Calculated properties

At the r2SCAN level, V4SiTe4S4 (F-43m) (remark: without LO-TO splitting) shows a highest zone-center phonon frequency of 417 cm-1.
At the r2SCAN level, LaSe2F (P-1) (remark: without LO-TO splitting) shows a highest zone-center phonon frequency of 349 cm-1.
According to r2SCAN, Cr2Rb2O7 (C2/c, monoclinic) (remark: without LO-TO splitting) has a highest zone-center phonon frequency of 1009 cm-1.
At the r2SCAN level, ZrGeO4 (I41/a) (remark: without LO-TO splitting) shows a highest zone-center phonon frequency of 794 cm-1. Measurements on it find a highest zone-centre phonon of 802 cm⁻¹ (powder, Raman spectroscopy).
At the r2SCAN level, MoW11O36 (Pmmm, orthorhombic) (remark: has imaginary modes; without LO-TO splitting) shows a highest zone-center phonon frequency of 987 cm-1.
According to r2SCAN, NbYCa2O6 (P21/c, monoclinic) (remark: without LO-TO splitting) has a highest zone-center phonon frequency of 768 cm-1.
According to r2SCAN, Na2CO3 (P63/mmc) (remark: has imaginary modes; without LO-TO splitting) has a highest zone-center phonon frequency of 1462 cm-1. In experiments on Na2CO3 (C2/m), the highest zone-centre phonon is 1425 cm⁻¹ (film, 80 K, infrared absorption).
According to r2SCAN, AgSe2 (Pnnm) (remark: without LO-TO splitting) has a highest zone-center phonon frequency of 288 cm-1.
At the r2SCAN level, Sr3SiO5 (P4/ncc, tetragonal) (remark: without LO-TO splitting) shows a highest zone-center phonon frequency of 993 cm-1.
According to r2SCAN+U+rVV10, CoNSe (C2/m, monoclinic) (remark: without LO-TO splitting) has a highest zone-center phonon frequency of 2389 cm-1.
At the r2SCAN level, Ti2CaSrGe2O10 (P21, monoclinic) (remark: without LO-TO splitting) shows a highest zone-center phonon frequency of 884 cm-1.
According to r2SCAN, CaMg2S3O12 (P63/m, hexagonal) (remark: has imaginary modes; without LO-TO splitting) has a highest zone-center phonon frequency of 1259 cm-1.
At the r2SCAN+rVV10 level, CdCs2Br4 (Pnma, orthorhombic) (remark: without LO-TO splitting) shows a highest zone-center phonon frequency of 203 cm-1.
According to r2SCAN, Li2Na2B2O5 (Cmcm, orthorhombic) (remark: without LO-TO splitting) has a highest zone-center phonon frequency of 1384 cm-1.
According to r2SCAN, ilmenite-type CdGeO3 (remark: without LO-TO splitting) has a highest zone-center phonon frequency of 704 cm-1.
According to r2SCAN, In2Cu2TeS3 (C2, monoclinic) (remark: without LO-TO splitting) has a highest zone-center phonon frequency of 302 cm-1.
At the r2SCAN level, Nb3O7F (Cm, monoclinic) (remark: without LO-TO splitting) shows a highest zone-center phonon frequency of 861 cm-1.
According to r2SCAN, ZrY2S5 (Pnma, orthorhombic) (remark: without LO-TO splitting) has a highest zone-center phonon frequency of 361 cm-1.
According to r2SCAN+rVV10, BiTlRb2 (P21/m, monoclinic) (remark: without LO-TO splitting) has a highest zone-center phonon frequency of 102 cm-1.
According to r2SCAN, AgSO4 (P-1) (remark: without LO-TO splitting) has a highest zone-center phonon frequency of 1104 cm-1. In experiments on AgSO4 (beta, monoclinic CuSO4-related, P21/c), the highest zone-centre phonon is 1184 cm⁻¹ (powder, Raman spectroscopy).
According to r2SCAN+U, melilite-type MnSr2Si2O7 (remark: without LO-TO splitting) has a highest zone-center phonon frequency of 1013 cm-1.
At the r2SCAN+U level, La3VO8H3 (P21/m, monoclinic) (remark: without LO-TO splitting) shows a highest zone-center phonon frequency of 3764 cm-1.
According to r2SCAN, alpha-Sm2S3 (remark: without LO-TO splitting) has a highest zone-center phonon frequency of 336 cm-1.
According to r2SCAN, anhydrite (CaSO4) (Cmcm, orthorhombic) (remark: without LO-TO splitting) has a highest zone-center phonon frequency of 1152 cm-1. In the lab, it shows a highest zone-centre phonon of 1160 cm⁻¹ (Raman).
According to r2SCAN+rVV10, SnS (P212121, orthorhombic) (remark: without LO-TO splitting) has a highest zone-center phonon frequency of 283 cm-1.
According to r2SCAN, SnAg4F10 (I4/m, tetragonal) (remark: has imaginary modes; without LO-TO splitting) has a highest zone-center phonon frequency of 496 cm-1.
According to r2SCAN+rVV10, Bi4Cu3La3 (I-43d, cubic) (remark: without LO-TO splitting) has a highest zone-center phonon frequency of 162 cm-1.
At the r2SCAN level, CaBa2C6O6N6 (R-3, rhombohedral) (remark: without LO-TO splitting) shows a highest zone-center phonon frequency of 1562 cm-1.
According to r2SCAN+U, FeZnAgF6 (P-31c, trigonal) (remark: without LO-TO splitting) has a highest zone-center phonon frequency of 521 cm-1.
At the r2SCAN+rVV10 level, Ag5YBa2Se6 (C2/m, monoclinic) (remark: without LO-TO splitting) shows a highest zone-center phonon frequency of 232 cm-1.
According to r2SCAN+rVV10, PtTe (R-3m) (remark: without LO-TO splitting) has a highest zone-center phonon frequency of 174 cm-1. When PtTe (R-3m) is measured, the highest zone-centre phonon is 185.1 cm⁻¹ (film, Raman).
According to r2SCAN+U, CoCrO3 (R-3) (remark: without LO-TO splitting) has a highest zone-center phonon frequency of 672 cm-1.